DFT results

At the PET-OMat-S (machine-learned potential) level, AlNiRuTi in F-43m (on the lattice of HfRuNiAl) (remark: without LO-TO splitting) shows a highest zone-center phonon of 261 cm⁻¹. According to r2SCAN, BeZn2CdSe4 in P-42m (remark: without LO-TO splitting) has a highest zone-center phonon of 430 cm⁻¹. At the PET-MAD-S 1.6 (machine-learned potential) level, Al2Ga2N3P in Cmm2 (+0.5% biaxial strain in the (001) plane) (remark: without LO-TO splitting) shows a highest zone-center phonon of 627 cm⁻¹. According to rigid-ion Morse (force field), Ba2O8Sn3 in C2/m (+1.5% biaxial strain in the (001) plane, other dimensions held) (remark: without LO-TO splitting) has a highest zone-center phonon of 724 cm⁻¹. According to HSE12s, CCaNi in P42/mmc (remark: without LO-TO splitting) has a highest zone-center phonon of 816 cm⁻¹. According to r2SCAN, MgZn3S2Te2 in R3m (remark: without LO-TO splitting) has a highest zone-center phonon of 331 cm⁻¹. At the PBEsol level, MnAg2AuS4 in I-42m (-0.5% biaxial strain in the (001) plane) (remark: without LO-TO splitting) shows a highest zone-center phonon of 401 cm⁻¹. At the rVV10 level, Ag2S4W in I-42m (on the lattice of Ag2WSe4) (remark: without LO-TO splitting) shows a highest zone-center phonon of 422 cm⁻¹. According to PET-MAD-S 1.6 (machine-learned potential), Ge7Si in P-4m2 (at 8 GPa) (remark: without LO-TO splitting) has a highest zone-center phonon of 435 cm⁻¹. According to r2SCAN, CdMgS2 in R3m (at 6 GPa) (remark: without LO-TO splitting) has a highest zone-center phonon of 389 cm⁻¹. At the HSE06 level, FeSiY in P4/nmm (remark: without LO-TO splitting) shows a highest zone-center phonon of 386 cm⁻¹. Experimentally, unstrained PTa (I41md) has a highest zone-centre phonon of 411 cm⁻¹ (single crystal, Raman at room temperature). At the vdW-DF2 level, PTa in I41md (-1.2% uniaxial strain along [001]) (remark: without LO-TO splitting) shows a highest zone-center phonon of 385 cm⁻¹. At the r2SCAN level, Mo2O8Zr in C2/c (-2.25% uniaxial strain along [001], other dimensions held) (remark: without LO-TO splitting) shows a highest zone-center phonon of 1026 cm⁻¹. At the PBEsol level, ClILi2 in I-42d (-1.5% biaxial strain in the (001) plane) (remark: without LO-TO splitting) shows a highest zone-center phonon of 394 cm⁻¹. At the PBEsol level, ZrTi2N3 in P-6m2 (remark: without LO-TO splitting) shows a highest zone-center phonon of 693 cm⁻¹. According to r2SCAN, CuMgNiZn in F-43m (at 10 GPa) (remark: without LO-TO splitting) has a highest zone-center phonon of 350 cm⁻¹. According to r2SCAN, KS2Y in P63/mmc (remark: without LO-TO splitting) has a highest zone-center phonon of 317 cm⁻¹. At the HSE06 level, As4CdHgSr4 in Cm (-0.5% biaxial strain in the (001) plane) (remark: without LO-TO splitting) shows a highest zone-center phonon of 183 cm⁻¹. At the r2SCAN level, HfO8SrV2 in C2/m (-1.5% uniaxial strain along [001]) (remark: without LO-TO splitting) shows a highest zone-center phonon of 975 cm⁻¹. According to optB88-vdW, Al2ZnZr in P4/mmm (on the lattice of ZrAuAl2) (remark: without LO-TO splitting) has a highest zone-center phonon of 295 cm⁻¹. According to PBEsol, CdSe4Zn3 in R3m (-2.4% biaxial strain in the (11-20) plane) (remark: without LO-TO splitting) has a highest zone-center phonon of 244 cm⁻¹. At the vdW-DF3-opt1 level, BO4Ta in F-43m (remark: without LO-TO splitting) shows a highest zone-center phonon of 1149 cm⁻¹. At the PET-OMat-S (machine-learned potential) level, Mg4SSe2Te in R3m (remark: without LO-TO splitting) shows a highest zone-center phonon of 360 cm⁻¹. According to PBEsol, CaO6SnY2 in R3 (+4.5% biaxial strain in the (10-10) plane, other dimensions held) (remark: without LO-TO splitting) has a highest zone-center phonon of 532 cm⁻¹.